{"formula": "rhombohedral perovskite KNbO3", "case": "-1% biaxial strain in the (0001) plane", "xc": "r²SCAN", "lowest optical phonon at the zone centre (negative if imaginary) [cm⁻¹]": 183.6, "mean electronic relative permittivity": 4.976, "long-wavelength refractive index (mean over directions)": 2.231, "birefringence (extraordinary less ordinary index)": -0.075, "measured": "unstrained KNbO3 (Amm2): electronic permittivity = 4.69, refractive index = 2.33 (at 633 nm); unstrained KNbO3 (orthorhombic, Amm2): size of the birefringence = 0.1323 (single crystal, at 1064 nm)"}
{"formula": "BaZrAsPO8", "sg": "Cm", "case": "-1.6% biaxial strain in the (001) plane", "xc": "PET-OMAD-S+D3(BJ) (machine-learned potential)", "volume [Å³ per atom]": 15}
{"formula": "NbHfTaC3", "sg": "Imm2", "xc": "HSEsol", "density of states within about 0.2 eV of the Fermi level [states/eV per atom]": 0.237}
{"formula": "In5As2Sb3", "sg": "Imm2", "case": "-3% biaxial strain in the (001) plane", "xc": "HSE06", "volume [Å³ per atom]": 31}
{"formula": "Co3Ni", "sg": "Pm-3m, #221", "xc": "revTPSS", "density of states within about 0.2 eV of the Fermi level [states/eV per atom]": 1.007, "mean Fermi velocity [10⁵ m/s]": 3.109, "spin polarisation near the Fermi level [%]": -71.11, "largest spin moment on one atom [μB]": 1.687}
{"formula": "chalcopyrite MgSiP2", "case": "-0.75% uniaxial strain along [001]", "xc": "GGA-PBEsol", "energy relative to the unstrained cell [meV/atom]": 0.110, "uniaxial stress, positive in tension [GPa]": -0.220}
{"formula": "BaPtH2", "sg": "R-3m, #166", "xc": "GGA-PBEsol", "remark": "doubtful: it relaxed to a cell whose proportions differ from the given one's by over 8%; without LO-TO splitting", "highest zone-center phonon frequency [cm⁻¹]": 2018}
{"formula": "SrCd3In6O12Te", "sg": "R3m, #160", "xc": "GGA-PBEsol", "shear modulus (Hill average) [GPa]": 13.17, "Young's modulus (Hill average) [GPa]": 37.11, "highest zone-centre vibration of the computed cell [cm⁻¹]": 630.7, "energy of mixing from Sr4In6O12Te and Cd4In6O12Te in the I-43m structure [meV/atom]": 1.211, "Poisson's ratio (Hill average)": 0.409, "longitudinal speed of sound in a polycrystal [km/s]": 4.128}
{"formula": "Sc4HfTiIr6", "sg": "C2/m, #12", "case": "-1% biaxial strain in the (100) plane", "xc": "GGA-PBEsol", "remark": "without LO-TO splitting", "highest zone-center phonon frequency [cm⁻¹]": 301}
{"formula": "Cs2AgTaSe4", "sg": "Fddd, #70", "xc": "r²SCAN", "transverse speed of sound in a polycrystal [km/s]": 1.167, "elastic Debye temperature [K]": 117.2}
{"formula": "wurtz-stannite Ag2CdSiS4", "xc": "GGA-PBEsol", "hole mass (harmonic mean over directions) [m_e]": 0.847, "shear modulus (Hill average) [GPa]": 17.98, "Young's modulus (Hill average) [GPa]": 49.46, "Poisson's ratio (Hill average)": 0.375, "longitudinal speed of sound in a polycrystal [km/s]": 4.386}
{"formula": "Mg4Au4Al3Ga", "sg": "P-43m, #215", "xc": "r²SCAN", "density of states within about 0.4 eV of the Fermi level [states/eV per atom]": 0.371, "highest zone-centre vibration of the computed cell [cm⁻¹]": 286.3, "energy of mixing from MgAuGa and MgAuAl in the F-43m structure [meV/atom]": -1.368}
{"formula": "Hf2TiSSe5", "sg": "Cm, #8", "xc": "r2SCAN+D3(BJ)", "lattice constant a [Å]": 13.77, "lattice constant b [Å]": 3.669, "lattice constant c [Å]": 8.815, "density [g/cm³]": 6.471, "mean distance to the nearest neighbour [Å]": 2.569, "β of the conventional cell [°]": 106.5}
{"formula": "VNi", "sg": "P21/m, #11", "case": "+1.6% uniaxial strain along [010]", "xc": "GGA-PBEsol", "lowest optical phonon at the zone centre (negative if imaginary) [cm⁻¹]": 125.9}
{"formula": "PbCdSnS3", "sg": "P3m1, #156", "xc": "vdW-DF3-opt1", "hole mass (harmonic mean over directions) [m_e]": 0.418, "shear modulus (Hill average) [GPa]": 26.36, "Young's modulus (Hill average) [GPa]": 69.87, "elastic constant C11 [GPa]": 100.3, "elastic constant C12 [GPa]": 50.61}
{"formula": "Zr4AlSn", "sg": "I422", "xc": "LDA", "remark": "doubtful: it includes the strain energy of another functional's geometry", "formation energy [eV per atom]": -0.4}
{"formula": "MgInNO", "sg": "Pmc21, #26", "xc": "GGA-PBEsol", "volume [Å³ per atom]": 14}
{"formula": "BeZn3Te4", "sg": "P-43m, #215", "case": "-1.5% biaxial strain in the (001) plane", "xc": "TM", "energy relative to the unstrained cell [meV/atom]": 3.215, "mean in-plane stress, positive in tension [GPa]": -1.205}
{"formula": "RbTaSICl3", "sg": "P1", "xc": "HSE06", "calculated band gap [eV]": 2.9}
{"formula": "BaIn2O4", "sg": "Fd-3m, #227", "case": "at 3 GPa", "xc": "HSE06", "calculated smallest direct gap [eV]": 3.374, "measured": "BaIn2O4 (monoclinic, P21/c) at ambient pressure: band gap = 2.8 eV (powder, diffuse reflectance)"}
{"formula": "MoNi3Zn2", "sg": "P4/mmm, #123", "xc": "GGA-PBEsol", "formation energy [eV per atom]": -0.2}
{"formula": "AgInSTe", "sg": "I212121, #24", "xc": "r2SCAN-L", "hole mass (harmonic mean over directions) [m_e]": 0.231}
{"formula": "ScTeH", "sg": "P-6m2, #187", "xc": "r²SCAN", "calculated smallest direct gap [eV]": 0.845}
{"formula": "Hf3S5Se", "sg": "Cm, #8", "xc": "r2SCAN+D3(BJ)", "hole mass (harmonic mean over directions) [m_e]": 0.474}
{"formula": "Sr2Se3", "sg": "I41md, #109", "case": "at 4 GPa", "xc": "BLYP", "volume [Å³ per atom]": 28}
{"formula": "Zr4CN3", "sg": "P2/m, #10", "xc": "GGA-PBEsol", "density of states within about 0.2 eV of the Fermi level [states/eV per atom]": 0.289, "shear modulus (Hill average) [GPa]": 156.2, "Young's modulus (Hill average) [GPa]": 388.9, "Poisson's ratio (Hill average)": 0.245, "longitudinal speed of sound in a polycrystal [km/s]": 7.996, "transverse speed of sound in a polycrystal [km/s]": 4.647}
{"formula": "Zr2CoRh", "sg": "P4/mmm", "xc": "r²SCAN", "density [g/cm³]": 8.351, "mean distance to the nearest neighbour [Å]": 2.801, "lattice constant a [Å]": 3.258, "lattice constant c [Å]": 6.449, "mean distance from the Co site to its 8 nearest neighbours [Å]": 2.791}
{"formula": "AgAu3Sn", "sg": "Cm, #8", "xc": "r2SCAN-L", "calculated band gap [eV]": 0.0}
{"formula": "Ca2BiTaO6", "sg": "R-3, #148", "xc": "SevenNet-0 (machine-learned potential)", "bulk modulus [GPa]": 127}
{"formula": "ZnSc2SeS3", "sg": "Cm, #8", "xc": "mTASK", "calculated smallest direct gap [eV]": 3.582}
{"formula": "In4P3Sb", "sg": "Pmm2", "xc": "GGA-PBEsol", "elastic Debye temperature [K]": 259.4}
{"formula": "As4Se3", "sg": "R-3m, #166", "xc": "rVV10", "lowest optical phonon at the zone centre (negative if imaginary) [cm⁻¹]": 15.11}